HSE06+D3 run on zirconium silicate (space group I4_1/amd) finished: K_0 = 239 GPa; vs measured: bulk modulus = 225 GPa (zircon)
PBE0 run on green phase BaCuO5Tm2 (remark: 4f levels left out) finished: calculated energy gap = 4.56 eV
HSE06 with spin-orbit coupling run on zinc-blende ZnSe, at the r²SCAN equilibrium geometry finished: calculated energy gap = 2.28 eV; vs measured: band gap = 2.7 eV (p-type)
HSE06+D3 run on Cu2SnS3 (space group Cc) finished: volume = 19.4 Å^3/atom; vs measured: volume = 20.11 Å³/atom (diffraction)
B3LYP run on Tl-2212 (Tl-2212) finished: calculated energy gap = 1.43 eV
B3LYP run on Y-211 (Y211) (remark: in its own antiferromagnetic order) finished: total magnetic moment per atom = 0.00 μB/atom
r2SCAN, corrected for spin-orbit coupling run on rock-salt tin telluride (space group Fm-3m) finished: ΔH_f = -0.25 eV atom⁻¹; vs measured: formation enthalpy = -61.1 kJ/mol (cubic)
B3LYP run on γ-copper(I) bromide finished: highest zone-centre mode frequency (LO/TO splitting included) = 147 1/cm, ω_LO(q → 0) = 147 1/cm; vs measured: zone-centre LO phonon = 170 cm⁻¹ (zincblende, 40 K)
vdW-DF-cx run on β-iron monoboride (space group Pnma) finished: K_0 = 304 GPa; vs measured: bulk modulus = 248 GPa (powder, X-ray diffraction in a diamond anvil cell to 24 GPa)
HSE06 run on boron carbide (space group Cm) finished: calculated smallest valence-to-conduction band separation at the same k-point = 4.14 eV; vs measured: B4C (rhombohedral, R-3m): band gap = 2.1 eV (298 K, listed as direct)
MS2 run on rock-salt titanium nitride (remark: without LO-TO splitting) finished: highest Γ-point phonon frequency = 546 1/cm
revPBE run on cubic perovskite potassium tantalate (remark: the highest of several) finished: ω_LO(q → 0) = 739 1/cm
PBE run on pyrite-type manganese ditelluride (space group Pa-3) finished: μ_spin(Mn) = 3.22 μ_B; vs measured: ordered moment = 5 μB (cubic, for Mn, 4.2 K)
MS2 run on wurtzite aluminum nitride finished: elastic tensor component C33 = 380 GPa, elastic tensor component C44 = 118 GPa, elastic tensor component C66 = 131 GPa; vs measured: C33 = 395 GPa (hexagonal, single crystal, 298 K), C44 = 124 GPa (wurtzite), C66 = 130 GPa
vdW-DF-cx run on cubic perovskite strontium titanate finished: K_0 = 184 GPa; vs measured: bulk modulus = 176 GPa (tausonite, powder, isothermal, static compression)
PBE run on rock-salt europium sulfide finished: frequency of the q = 0 transverse optical mode = 196 1/cm; vs measured: zone-centre TO phonon = 178 cm⁻¹ (300 K)
RPBE run on gadolinium monosilicide (space group Pnma) finished: ΔH_f = -0.78 eV atom⁻¹
B3LYP run on fcc platinum finished: total magnetic moment per atom = 0.53 μB/atom
HSE06+D3 run on LiMnPO4 (space group Pnma) (remark: D3 may have made this false) finished: calculated smallest valence-to-conduction band separation at the same k-point = 5.58 eV
r2SCAN+D4 run on Cr2K3P3S12 (space group P2_1/c) finished: ΔH_f = -0.90 eV atom⁻¹
optB86b-vdW run on cerium monosilicide (space group Pnma) finished: ΔH_f = -0.62 eV atom⁻¹
r2SCAN+D3 run on cubic cobalt(II,III) oxide (remark: D3 may have made this false) finished: elastic tensor component C33 = 321 GPa, elastic tensor component C44 = 110 GPa, elastic tensor component C66 = 110 GPa
CAM-B3LYP run on IrS2 (space group Pnma), on the r2SCAN structure finished: calculated smallest valence-to-conduction band separation at the same k-point = 3.75 eV; vs measured: optical gap = 0.9 eV (orthorhombic, polycrystal, p-type)
revPBE+D3 run on HfRh (space group Pm-3m) finished: total magnetic moment per atom = 0.00 μB/atom